fcc hafnium metal (1 1 0) surface, 18.7-Å-thick slab
functional: PBE
remark: doubtful: it includes the strain energy of another functional's geometry
surface energy γ: 1.89 J/m2

1T-platinum(IV) selenide [P3̄m1], ultrathin sheet, 3 layers thick
functional: LDA (VWN)
N(E_F): 0.178 states/eV per atom

chalcopyrite magnesium silicon arsenide (1 1 0) surface, 8.4-Å-thick slab
functional: PBEsol+D3(BJ)
valence band maximum below the vacuum level: 5.18 eV

trigonal stannic oxide (0001) surface [P3₁21], 8.3-Å-thick slab
functional: PBEsol
average nearest-neighbour interatomic distance: 1.955 Å
geometric slab thickness excluding atomic radii: 6.115 Å
shortest nearest-neighbor distance: 1.921 Å

monoclinic Al₄Mg (0 0 1) surface [C2/m], 12.5-Å-thick slab
functional: PBEsol
work function φ: 4.35 eV

SrMg2N2 [P-3m1], S substituting for N, 1 in 12
functional: PBE
lattice parameter along the a axis: 3.673 Å
lattice constant c: 6.543 Å
mean distance between the dopant and its 4 nearest neighbours: 2.510 Å
volumetric strain based on volume per atom: 4.199 %

rock-salt indium(III) arsenide (0 0 1) surface, 11.3-Å-thick slab
functional: rSCAN
DOS within ~0.2 eV of E_F: 0.468 states/eV per atom

orthorhombic Ge₄TiV (1 1 0) surface [F222], 4.2-Å-thick slab
functional: PBEsol
average nearest-neighbour interatomic distance: 2.554 Å
geometric slab thickness excluding atomic radii: 2.955 Å
shortest nearest-neighbor distance: 2.504 Å

monoclinic Se₆TaTi₂ [C2/m], ultrathin sheet, 1-layer
functional: rVV10
DOS within ~0.2 eV of E_F: 0.491 states/eV per atom

SrSnP [P4/nmm], Sb substituting for Sn, 12.5% Sb
functional: r²SCAN
lattice parameter along the a axis: 4.388 Å
lattice constant c: 8.959 Å
mean dopant–nearest-neighbour distance: 2.458 Å
volumetric strain based on volume per atom: 0.066 %

Cs2BrI [P4/mmm], (110) surface, 6.2 Å film
functional: PBEsol
electron affinity χ: 1.40 eV

rhombohedral Al₅As₃P₂ [R3m]
functional: r²SCAN
volume per atom: 21.9 Å³/atom

hexagonal MoSe₄W [P6̄m2], Se_Mo⁰ center, calculated in a cell of 24 atoms
functional: LDA
computed largest E_g near the Fermi energy: 0.336 eV
computed energy separation between the highest filled and lowest empty states: 0.000 eV
lab value: Mo0.5W0.5Se2 (monolayer, P63/mmc): optical gap 1.57 eV (monolayer, 300 K, photoluminescence)

HfTiS4 [P-3m1], As substituting for S (next to 3 Ti), 1 in 16
functional: r²SCAN+rVV10
remark: doubtful
M_tot per cell: 0.312 Bohr magnetons
maximum site-projected spin moment: 0.087 Bohr magnetons

Ga3Al2P2As3 [R3m], (11-20) surface, 8.0 Å film
functional: SCAN
valence band maximum below the vacuum level: 5.46 eV

Cd4ZnTe5 [Cm], Br substituting for Te (site 5 of 5), 1 in 15
functional: MACE-MPA-0 (machine-learned potential)
substitution energy: -0.09 eV

rhombohedral Al₅Ni₂ (112̄0) surface [R3̄m], 4.2-Å-thick slab
functional: EAM (force field)
surface energy γ: 1.43 J/m2

S₂Se₂VW, ultrathin sheet
functional: r²SCAN
enthalpy of mixing from the two-dimensional end members WVS₄ and WVSe₄ of the same structure type: 3.788 meV per atom

tetragonal PbSSe₃Sn₃ [P4/mmm]
functional: r²SCAN
D_calc: 6.371 g cm⁻³
average nearest-neighbour interatomic distance: 3.001 Å
lattice parameter along the a axis: 6.013 Å
lattice constant c: 6.001 Å
mean separation ⟨d⟩ between selenium and its 6 closest neighbors: 3.004 Å
mean separation ⟨d⟩ between sulfur and its 6 closest neighbors: 3.004 Å

tetragonal HfO₆RuSr₂ [I4/m]
functional: r²SCAN
DOS within ~0.2 eV of E_F: 0.268 states/eV per atom
spin polarization around the Fermi energy: -100 %
maximum site-projected spin moment: 1.122 Bohr magnetons

orthorhombic Si₂TiZr (1 0 0) surface [Pmn2₁], 5.6-Å-thick slab
functional: PBE
surface energy γ: 1.81 J/m2

trigonal Bi₃SeTe₂ [P3m1], P_Se center (site 1 of 2), on 1 of 6 sublattice sites
functional: PET-OMat-S+D3(BJ) (machine-learned potential)
substitution energy: 1.01 eV

monoclinic Al₈KLa [C2/m]
functional: PET-OMat-S (machine-learned potential)
heat of formation: -0.16 eV atom⁻¹

cubic CoMn [Pm3̄m]
functional: r²SCAN
magnetic moment: 2.03 Bohr magnetons per atom

rhombohedral Al₅As₂P₃ [R3m], Sn_As center (site 1 of 2), on 1 of 6 sublattice sites
functional: WC
remark: doubtful: it includes the strain energy of another functional's geometry
substitution energy: 2.37 eV

trigonal SSeZn₂ [P3m1]
functional: r²SCAN
lattice parameter along the a axis: 3.906 Å
lattice constant c: 19.18 Å

tetragonal tungsten digermanide [I4/mmm], Va_Ge⁰ center, 27-atom simulation cell, W-rich chemical potentials
functional: LDA
remark: doubtful: it includes the strain energy of another functional's geometry
defect formation enthalpy ΔH_f: 1.59 eV

Zr2Ta3 [R-3m], (0001) surface, 14.6 Å film
functional: EAM (force field)
surface energy γ: 1.87 J/m2

trigonal MoSeTe [P3̄m1], ultrathin sheet, 3 layers thick
functional: HSE06@PBE
remark: doubtful
valence band maximum below the vacuum level: 4.37 eV

hexagonal CdMgTe₃Zn [P6₃mc], Se_Te center (next to 1 Cd and 3 Mg), on 1 of 18 sublattice sites
functional: PBEsol
substitution energy: -0.69 eV

rhombohedral LaSi₈Sr₃ [R32], Ge_Si center (site 1 of 2), on 1 of 16 sublattice sites
functional: r²SCAN
lattice parameter along the a axis: 9.244 Å
lattice constant c: 11.32 Å
mean distance between the dopant and its 3 nearest neighbours: 2.463 Å
volumetric strain based on volume per atom: 0.613 %

4Hc-tantalum(IV) selenide, ultrathin sheet, 2 layers thick
functional: PBE+D3(BJ)
average nearest-neighbour interatomic distance: 2.597 Å
z_max − z_min of the atomic positions: 9.575 Å
average interlayer distance d: 6.202 Å